DFT results

| crystal | space group | case | method | result | measured |
|---|---|---|---|---|---|
| MnO₄W | P2/c | (100) in-plane biaxial strain of +3% | DFT-PBEsol | hole mass (harmonic mean over directions) 0.987 m_e; largest spin moment on one atom 4.257 μB; energy relative to the unstrained cell 13.29 meV/atom; mean in-plane stress, positive in tension 6.420 GPa | unstrained MnO4W (wolframite, monoclinic P2/c): ordered moment = 4.5 μB (for Mn, 9 K, neutron diffraction) |
| O₆ThTi₂ | C2/m | - | DFT-r2SCAN | lowest optical phonon at the zone centre (negative if imaginary) 113.5 cm⁻¹ | - |